Calculated properties

- MgPb2ZnS4 (I-4): HSE06 volume 27.4 Å3/atom
- CaMg5ZnCu (#15): HSE06 calculated band-gap energy 0.00 eV
- C4F6 (#166): HSE06+D3 volume 13.9 Å3/atom
- TiMoReS6 (#156), P = 4 GPa: r2SCAN+rVV10 relative volume change -6.657 %
- Co2Pb3 (#164): EAM (force field) (remark: doubtful: it relaxed to a cell whose proportions differ from the given one's by over 8%; without LO-TO splitting) highest Γ-point phonon frequency 147 cm-1
- Sc2FeRu3C2P2 (Cm): PET-MAD-S 1.6 (machine-learned potential) volume 13.2 Å3/atom
- SiZr3SnO10 (R3m): r2SCAN ΔE_f -2.89 eV/atom
- barium cuprate (#65), uniaxial [010] strain of +1.6%: PBEsol+DMFT largest long-lived d-shell local moment in the paramagnetic state 0.794 μ_B, maximum instantaneous local moment of a d shell 0.921 μ_B
- NiAuAgIn (#119), P = 6 GPa: PBEsol volume 15.4 Å3/atom
- ZrSiC2 (#26): r2SCAN volume 12.9 Å3/atom
- Co4Ru3Al (#8), cell parameters taken from Co4Cu3Al: PBEsol density of states within about 0.2 eV of the Fermi energy 1.184 states/eV per atom, spin polarisation near the Fermi level -14.46 %, max. atomic spin moment m_s 1.192 μ_B
- Y8C2BiSb3 (#38): LDA (remark: doubtful: it includes the strain energy of another functional's geometry) ΔE_f -0.83 eV/atom
- Sc3WHf3N8 (R-3m): MVS density of states within about 0.4 eV of the Fermi energy 0.276 states/eV per atom
- In3Al4P4Sb3 (#160): r2SCAN lattice parameter a 4.173 angstrom, c 72.97 angstrom, ρ 4.262 g cm⁻³, mean nearest-neighbor separation 2.523 angstrom
- HfNi2Zn (#123): LDA volume 13.0 Å3/atom
- ordered AlTe0.5Se0.5 (#164): HSE06+D3(BJ) (remark: doubtful: it includes the strain energy of another functional's geometry) ΔE_f -0.55 eV/atom
- RbKCuP (#11): HSE06 ΔE_f -0.36 eV/atom
- lutetium sesquisulfide (#62), cell parameters taken from Sb2S3: rev-vdW-DF2 E_onset (α = 10 μm⁻¹) 2.560 eV, reflectivity at 589 nm 28.14 %, 589 nm refractive index 3.254, 193 nm refractive index 1.821, imaginary refractive index (193 nm) 2.217
- CrSbF6 (#148): SevenNet-l3i5 (machine-learned potential) lowest Γ-point phonon frequency excluding acoustic modes (imaginary reported as negative) 85.38 cm-1
- KNa2PO4 (#121): r2SCAN ΔE_f -2.43 eV/atom
- HfZr2Mg3 (#139): PBEsol density of states within about 0.4 eV of the Fermi energy 0.739 states/eV per atom
- Ba3ZnP2O (#123), P = 1.5 GPa: MACE-MPA-0 (machine-learned potential) volume 29.8 Å3/atom
- Hf2Ti2N (#65): SG4 incompressibility 151 GPa
- Ta6VCrMn8 (#139): r2SCAN incompressibility 255 GPa
- BaAgP (#194): optPBE-vdW volume 26.7 Å3/atom [measured: volume 25.76 Å³/atom (diffraction)]
- monoclinic barium bismuth oxide (#12): HISS calculated band-gap energy 1.47 eV
- Ag4In3SbO4S4 (#107): SevenNet-0 (machine-learned potential) volume 16.9 Å3/atom
- C4H9PO4Se (#7): HLE16 calculated band-gap energy 4.10 eV
- MgMn4SeTe4 (#160): r2SCAN magnetic moment per atom 2.00 μB per atom
- Nb3SiC (#63): PET-MAD-S 1.6 (machine-learned potential) ΔE_f -0.75 eV/atom
- Hf4AgIn3 (#139), +3% biaxial (100) strain at constant perpendicular cell length: mBEEF density of states within about 0.2 eV of the Fermi energy 0.765 states/eV per atom
- Mo5Ni2 (#12): vdW-DF-cx density of states within about 0.2 eV of the Fermi energy 0.833 states/eV per atom